DFT-HSE06 gives zinc-blende BP (space group F-43m) (+4.5% shear strain between [001] and [110]) a calculated smallest direct gap of 3.716 eV. In the lab, BP (F-43m) shows a smallest direct gap of 4.25 eV (film, photo- and electroreflectance).

rVV10 gives orthorhombic HgO ([100], [001] shear strain component = +1.12%) (remark: doubtful: two programs disagree under rVV10) a calculated smallest direct gap of 1.398 eV.

HSEsol gives NaCaCdSb (space group F-43m, #216) a calculated smallest direct gap of 0.272 eV.

DFT-HSE06 gives KAgF<sub>2</sub> (space group P6<sub>3</sub>/mmc, #194) a calculated smallest direct gap of 4.065 eV and a hole mass (harmonic mean over directions) of 5.142 m_e.

HISS gives RbK2InCl4 (space group P2/m) (+1.5% biaxial strain in the (001) plane, other dimensions held) a calculated smallest direct gap of 4.735 eV.

PBEsol+D3(BJ)+SOC gives Cs<sub>2</sub>Rb<sub>2</sub>BeAsP (space group R3m, #160) (+0.75% biaxial strain parallel to (0001)) a calculated smallest direct gap of 0.860 eV.

TASK predicts that SrSnSe<sub>2</sub> (space group Cm, #8) has a calculated smallest direct gap of 1.155 eV.

AM05 gives LiCa2AsO (space group P4/mmm) a calculated smallest direct gap of 0.350 eV.

evGW0@r2SCAN gives ZnCdGa4O8 (space group C2/m) (+3.6% shear strain between [001] and [010]) a calculated smallest direct gap of 2.934 eV.

DD-RSH-CAM gives ordered Sc<sub>0.25</sub>Al<sub>0.75</sub>N (space group Pm, #6) a calculated smallest direct gap of 5.547 eV.

DFT-HSE06 gives InGaY4N6 (space group Cm) a calculated smallest direct gap of 2.064 eV.

LDA (VWN) predicts that BaLaAgS<sub>3</sub> (space group Cmcm, #63) has a calculated smallest direct gap of 2.043 eV.

HSE06+D3(BJ) predicts that N<sub>2</sub>Se<sub>3</sub>O<sub>2</sub> (space group C2/c, #15) has a calculated smallest direct gap of 1.295 eV.

DFT-HSE06 predicts that MgTe (space group F-43m, #216) (ε_[001] = -1%, uniaxial) has a calculated smallest direct gap of 3.234 eV. When unstrained MgTe (F-43m) is measured, the band gap is 3.5 eV (quoted in the Experimental column of Table 1).

DD-RSH-CAM predicts that BiAlSe3 (space group R3m) has a calculated smallest direct gap of 1.583 eV.

r2SCAN0 gives ordered Sr<sub>0.5</sub>Ca<sub>0.5</sub>AgP (space group P-3m1, #164) a calculated smallest direct gap of 1.853 eV.

B1WC gives 4H-ZnS (space group P6<sub>3</sub>mc, #186) (ε_[11-20] = -1.2%, uniaxial) a calculated smallest direct gap of 3.217 eV. Experiment gives unstrained ZnS (4H, P63mc) a band gap of 3.85 eV.

MN12-SX gives VSbO<sub>5</sub> (space group P4/nmm, #129) a calculated smallest direct gap of 4.140 eV.

vdW-DF3-opt1 gives CuC<sub>2</sub>N<sub>3</sub> (space group Cmcm, #63) (under biaxial strain of +2% in the (001) plane, other dimensions fixed) (remark: doubtful: it relaxed to a cell whose proportions differ from the given one's by over 8%) a calculated smallest direct gap of 2.258 eV.

evGW0@PBEsol predicts that Cs5AuO2Te (space group P4/mmm) has a calculated smallest direct gap of 2.459 eV.

DSH gives BaCaPBr (space group R-3m, #166) a calculated smallest direct gap of 3.511 eV.

AM05 gives Ga<sub>2</sub>AlBN<sub>4</sub> (space group P-42m, #111) ([100], [001] shear strain component = +1.5%) a calculated smallest direct gap of 2.996 eV.

DD-r2SCANH gives ordered LiCl<sub>0.5</sub>Br<sub>0.5</sub> (space group P-4m2, #115) (at 2 GPa) a calculated smallest direct gap of 8.558 eV.

DFT (LDA) gives Li2YGaTe4 (space group I-4) a calculated smallest direct gap of 1.641 eV.